{"formula": "GaAl3N4", "sg": "P-43m", "case": "at 20 GPa", "xc": "DD-RSH-CAM", "calculated band gap [eV]": 5.57, "measured": "Al0.75Ga0.25N (alloy, wurtzite, P63mc): band gap 5.25 eV (film, 300 K, deep-UV photoluminescence)"}
{"formula": "ordered Mg0.5Zn0.5O", "sg": "#115", "case": "pressure: 15 GPa", "xc": "GLLB-SC", "calculated band gap [eV]": 4.44, "measured": "Mg0.5Zn0.5O (alloy): band gap 4.5 eV (film, metastable solid solution)"}
{"formula": "MgCdHg2Se4", "sg": "P3m1", "xc": "WC", "calculated band gap [eV]": 0.00}
{"formula": "NiC2N2S2", "sg": "C2/m", "xc": "LDA+U", "calculated band gap [eV]": 1.46, "measured": "band gap 2.5 eV (powder, diffuse reflectance)"}
{"formula": "ZrPtSn", "sg": "#216", "xc": "PBE0", "calculated band gap [eV]": 1.94}
{"formula": "SnGeSi4", "sg": "#119", "case": "shear strain of +1.2% between the [110] and [001] directions", "xc": "GAM", "calculated band gap [eV]": 0.48}
{"formula": "BiPO4 (bismuth phosphate)", "sg": "#63", "case": "pressure: 2 GPa", "xc": "PBE0", "calculated band gap [eV]": 5.94, "measured": "BiPO4 (P21/c) at ambient pressure: band gap 3.87 eV (powder, diffuse reflectance)"}
{"formula": "Pt5NiSi3", "sg": "Amm2", "xc": "r2SCAN", "calculated band gap [eV]": 0.00}
{"formula": "ordered In0.5Ga0.5Se", "sg": "#160", "xc": "r2SCAN+D4", "calculated band gap [eV]": 0.98}
{"formula": "ordered BaAl1.5Ga0.5Se4", "sg": "#6", "xc": "PBEsol", "calculated band gap [eV]": 2.55}
{"formula": "ordered Ba0.5Ca0.5Mo2O4", "sg": "#38", "case": "ε_[001] = +1.2%, uniaxial", "xc": "HISS+SOC", "calculated band gap [eV]": 0.00}
{"formula": "ordered CdSe0.5Te0.5", "sg": "#59", "xc": "WC", "calculated band gap [eV]": 0.00}